In2 Se4 Te1 [#12]
functional: r2SCAN+rVV10
atomic volume: 28.7 Å3/atom

LaNbO4 (lanthanum niobate) [#14]
functional: HSE06
atomic volume: 13.7 Å3/atom
experiment: LaNbO4 (C2/c): volume 13.95 Å³/atom (diffraction)

Al16 Pt7 Ti6 [#225]
functional: r2SCAN
atomic volume: 15.5 Å3/atom

Ga2 P4 Sr3 [#15]
functional: r2SCAN+rVV10
atomic volume: 24.6 Å3/atom

Pt3 Zr7 [#186]
functional: r2SCAN
atomic volume: 21.6 Å3/atom

MnIn24As7Te24 [P1]
functional: r2SCAN+rVV10
atomic volume: 33.3 Å3/atom

Fe4 Ga1 Mn1 [#2]
functional: r2SCAN
atomic volume: 12.5 Å3/atom

C8 Hf15 N8 Nb1 [#1]
functional: r2SCAN
atomic volume: 12.0 Å3/atom

Ag2 In2 S6 Si1 [#9]
functional: r2SCAN
atomic volume: 23.1 Å3/atom

Cr1 Mg8 O32 P8 Sr3 [#2]
functional: PBE0
atomic volume: 13.5 Å3/atom

As32 Hg1 Mg7 Si16 Zn8 [#82]
functional: r2SCANh
atomic volume: 22.4 Å3/atom

C2 Nb1 Ti1 [#166]
functional: r2SCAN
atomic volume: 10.7 Å3/atom